Calculated properties

[DFT-HSE06] Y₃LuZn₂In₂ (I4mm): isotropic aggregate V_P = 4.114 km s⁻¹, isotropic aggregate V_S = 2.410 km s⁻¹, elastic-constant Debye temperature T_D = 274.4 K
[SCAN] GeSi6C (R3m): mean density of states in a window of roughly ±0.2 eV centred on E_F = 0.039 states/eV per atom
[AM05] In₃Ga₂As₂Bi₃ (R3m) (remark: doubtful: it includes the strain energy of another functional's geometry): ΔE_f = -0.04 eV atom⁻¹
[B3PW91] BaHfN₂ (P4/nmm): calculated E_g (direct) = 2.698 eV; vs lab value: smallest direct gap 2.18 eV (298 K, diffuse reflectance)
[r²SCAN+rVV10] ordered W₀.₅Mo₀.₅Se₂ (P6̄m2): cell length a = 3.305 Å, c lattice constant = 13.12 Å, calculated density = 7.973 g/cm3, mean nearest-neighbor separation = 2.529 Å, mean interatomic distance between selenium and its 3 nearest neighbouring atoms = 2.529 Å
[HSE12s] LaRhP (I4₁md): atomic volume = 20.2 Å^3/atom
[DFT-PBEsol] La₇In (Fm3̄m) (remark: without LO-TO splitting): top zone-centre optical mode = 102 cm⁻¹
[TM] D019 MoRh3 (P63/mmc): ΔE_f = -0.25 eV atom⁻¹